Simulation summary

Within hybrid DFT (HSE06), GaSb [P4_2/mnm] is found to have a calculated smallest direct gap of 0.753 eV. Measurements on GaSb (zincblende, F-43m) find a band gap of 0.7 eV (300 K).

Sn3Ge [I-42d] was studied in r2SCAN+rVV10 (remark: doubtful: it includes the strain energy of another functional's geometry), where its formation energy from the elements equals 0.15 eV per atom.

RuFeNa2O6 [R-3] was studied in TM, where its density of states N(E) averaged over approximately EF ± 0.2 eV equals 0.564 states/eV per atom, its spin polarisation near the Fermi level equals 21.98 % and its highest spin magnetic moment among all atomic sites equals 2.163 μB.

Within r2SCAN+rVV10, Ni4Pt3 [R3] is found to have a formation energy from the elements of -0.06 eV per atom.

Within DFT (r2SCAN), Ti6CuCo5 [Cmmm] (-2% biaxial strain in the (100) plane) (remark: doubtful) is found to have a V/N of 13.2 Å³ per atom.

C18H18Br2N2O2 [P-1] was studied in r2SCAN+D3(BJ), where its calculated smallest direct gap equals 3.674 eV.

Ir2CoLa6Ba3 [P-31m] was studied in DFT (PBEsol), where its formation energy from the elements equals -0.27 eV per atom.

Within DFT (PBEsol), ScNbCoZn [P4mm] is found to have a density of states N(E) averaged over approximately EF ± 0.2 eV of 0.796 states/eV per atom and a mean carrier speed at the Fermi energy of 2.539 10⁵ m/s.

Within HSE06+D3(BJ), CuF3 [C2/m] (+4.5% shear strain between [010] and [001]) is found to have a highest spin magnetic moment among all atomic sites of 1.185 μB.

Within r2SCAN0, SnZnP14 [Pnma] is found to have a calculated smallest direct gap of 2.740 eV. Experimentally, it has a band gap of 1.6 eV.

Ir4FeSr2Ge3 [P-4m2] (+1.5% uniaxial strain along [110]) was studied in vdW-DF-C09, where its density of states N(E) averaged over approximately EF ± 0.2 eV equals 0.566 states/eV per atom, its spin polarisation near the Fermi level equals -33.58 % and its highest spin magnetic moment among all atomic sites equals 2.802 μB.

Within TM, TcBa2S4 [I4/mmm] is found to have a density of states N(E) averaged over approximately EF ± 0.2 eV of 0.473 states/eV per atom.

Within DFT (LDA), C4H5N3O2 [P1] (-2% uniaxial strain along [010]) is found to have a hole effective mass (harmonic mean over directions) of 1.659 m0.

Within hybrid DFT (HSE06), ZrW2PtS8 [P3m1] is found to have a calculated Eg of 0.00 eV.

In2Au3PdCa2 [P3m1] (-1% biaxial strain in the (0001) plane) was studied in rev-vdW-DF2, where its density of states N(E) averaged over approximately EF ± 0.2 eV equals 0.480 states/eV per atom.

InCo4BaO7 [F-43m] was studied in DFT (PBEsol), where its calculated Eg equals 0.00 eV.

HfO2 [Pmn2_1] was studied in DFT (PBEsol), where its V/N equals 11.0 Å³ per atom. Measurements on HfO2 (P21/c) find a volume of 11.53 Å³/atom (diffraction).

Within DFT (PBEsol), Co2Cu3Pt3 [Pm] is found to have a magnetic moment of 0.52 Bohr magnetons per atom.

Within hybrid DFT (HSE06), SnMg3Si2O8 [C2/m] (+2% biaxial strain in the (100) plane) is found to have a V/N of 12.3 Å³ per atom.

Within hybrid DFT (HSE06), Ba2RuCdN [P4/mmm] is found to have a compression modulus of 57 GPa.

Within DFT (PBEsol), InMnRh2 [P4/mmm] is found to have a longitudinal sound velocity vl (polycrystalline) of 5.304 km/s, a vt (polycrystal) of 2.792 km/s and a θD^el of 378.4 K.

Within PET-MAD-S 1.6 (machine-learned potential), WAlInS6 [P-31c] (remark: without LO-TO splitting) is found to have a highest Γ-point phonon frequency of 411 cm⁻¹.

CoPtAs [P4/nmm] was studied in DFT (r2SCAN), where its density of states N(E) averaged over approximately EF ± 0.2 eV equals 0.271 states/eV per atom.

Hf2P3 [Cmcm] was studied in MS-PBEl, where its density of states N(E) averaged over approximately EF ± 0.2 eV equals 0.395 states/eV per atom.